Crystal, Space group, Case, experiment, Functional, Remark, Result
trigonal AlIn5N6, P3m1, -, -, DFT (PBEsol), -, volume 15 Å³ per atom
cubic ZnMn3C, Pm-3m, -, -, LAK, doubtful: it includes the strain energy of another functional's geometry, energy of formation 0.1 eV per atom
tetragonal ZrTiO4 (zirconium titanate), P-4m2, P = 2 GPa, "ZrTiO4 (alloy, Pbcn) at ambient pressure: band gap = 3.65 eV (diffuse reflectance at room temperature)", GW (G0W0 from LDA), -, calculated smallest direct gap 3.937 eV
orthorhombic Hf2AlLiO6, Pmm2, -, -, SevenNet-l3i5 (machine-learned potential), -, lowest optical phonon at the zone centre (negative if imaginary) -277.1 cm⁻¹
rhombohedral AlFeLa2O6, R-3, -, -, DFT (PBE), -, energy of formation -2.8 eV per atom
Cs2LiOs2O6, R-3, -, -, SevenNet-l3i5 (machine-learned potential), doubtful: it relaxed to a cell whose proportions differ from the given one's by over 8%, volume 27 Å³ per atom
Ge5Si, Imm2, +0.5% biaxial strain in the (001) plane, -, DFT (PBEsol), -, volume 23 Å³ per atom
LiAgO, P4/mmm, -, -, MACE-MPA-0 (machine-learned potential), -, shear modulus (Hill average) 42.82 GPa; Young's modulus (Hill average) 108.6 GPa; highest zone-centre vibration of the computed cell 513.3 cm⁻¹; Poisson's ratio (Hill average) 0.268; longitudinal speed of sound in a polycrystal 4.799 km/s; transverse speed of sound in a polycrystal 2.702 km/s
orthorhombic SnGeHfSiO8, Imm2, -, -, SevenNet-l3i5 (machine-learned potential), -, energy of formation -2.2 eV per atom
PtNi3Ge4, P4/mmm, -, -, DFT (PBEsol), -, density of states within about 0.2 eV of the Fermi level 0.531 states/eV per atom
orthorhombic InCa2Sb, Amm2, -, -, LAK, -, volume 31 Å³ per atom
trigonal TaSi2CGe2, P3m1, -, -, DFT (PBEsol), -, density of states within about 0.2 eV of the Fermi level 0.346 states/eV per atom
orthorhombic Ge2SSe, Amm2, -, -, DFT (LDA), -, volume 20 Å³ per atom
cubic germanium monoselenide, -, -, "GeSe (Pnma): formation enthalpy = -50.3 kJ/mol (298.15 K, fluorine combustion calorimetry)", PBE+D2, doubtful: it includes the strain energy of another functional's geometry, energy of formation -0.2 eV per atom
tetragonal PbSc2La2Si, I4mm, -, -, DFT (PBEsol), -, density 6.256 g/cm³; mean distance to the nearest neighbour 3.017 Å; lattice constant a 4.418 Å; lattice constant c 16.40 Å; mean distance from the Pb site to its 9 nearest neighbours 3.208 Å
hexagonal MoWTe4, P-6m2, +1.6% axial strain in the [1-100] direction, -, DFT (LDA), -, calculated band gap 0.7 eV
rhombohedral AgNi, R-3m, -, -, DFT (PBEsol), -, energy of formation 0.3 eV per atom
trigonal Sn3STe2, P-3m1, fixed Pb3STe2 cell, -, SevenNet-l3i5 (machine-learned potential), -, shear modulus (Hill average) 15.60 GPa; Young's modulus (Hill average) 39.48 GPa; elastic constant C11 45.30 GPa; elastic constant C12 21.01 GPa; elastic constant C13 18.51 GPa; elastic constant C33 45.78 GPa
orthorhombic perovskite strontium tin oxide, Pnma, -, "a = 4.03 Å (perovskite, on the paper's own axes), density = 6.56 g/cm³ (orthorhombic, powder, X-ray density)", DFT (PBE), -, lattice constant a 5.819 Å; lattice constant b 8.191 Å; lattice constant c 5.785 Å; density 6.127 g/cm³; mean distance to the nearest neighbour 2.181 Å; shortest distance from Sn to another atom 2.095 Å
In2AlP3, I-4m2, -, -, GLLB-SC, -, hole mass (harmonic mean over directions) 0.254 m_e
trigonal LiNa3S4, P-3m1, ε_biax = -2.4% in the (0001) plane, -, HSE06@PBE, -, calculated band gap 2.2 eV
tetragonal Zr3SrBa2O9, P4/mmm, -, -, SevenNet-l3i5+D3(BJ) (machine-learned potential), -, energy of formation -3.3 eV per atom
tetragonal TiPbO2Se, P4mm, -, -, hybrid DFT (HSE06), -, calculated smallest direct gap 1.788 eV
tetragonal ZnMgS2, P4/mmm, -, -, optB88-vdW, doubtful, density of states within about 0.2 eV of the Fermi level 0.048 states/eV per atom
SnGe3Si2N8, Pm, "+1.5% biaxial strain in the (001) plane, other dimensions held", -, HSE06@PBE, -, calculated band gap 3.7 eV
AuScSe2, P3m1, on the lattice of AuGaSe2, -, DFT (PBEsol), doubtful: the gap is so narrow that the bands may be crossed or inverted, calculated smallest direct gap 0.023 eV
orthorhombic tin(II) sulfide, Pnma, -, "hole mass = 0.95 m_e (orthorhombic, density-of-states)", DFT (LDA), doubtful, hole mass (harmonic mean over directions) 0.115 m_e
monoclinic ZnFeSSe, Cm, -, -, MACE-MPA-0 (machine-learned potential), doubtful, energy of formation -0.4 eV per atom
zinc-blende ZnO, -, +1.6% axial strain in the [111] direction, "unstrained ZnO (P63mc): volume = 11.90 Å³/atom (298 K, diffraction)", PET-MAD-S 1.6+D3(BJ) (machine-learned potential), -, volume 12 Å³ per atom
rhombohedral BiFeO3 (BFO), R3c, ε_biax = +1.5% in the (0001) plane, unstrained BiFeO3 (R3c): ordered moment = 3.75 μB (for Fe), rSCAN, not the ground state, density of states within about 0.2 eV of the Fermi level 0.249 states/eV per atom; spin polarisation near the Fermi level -20.26 %; largest spin moment on one atom 4.093 μB
Ga2PAs, Pmn21, -, -, DFT (r2SCAN), -, volume 21 Å³ per atom
hexagonal NbP (niobium monophosphide), P63/mmc, -, -, revPBE, -, energy of formation -0.9 eV per atom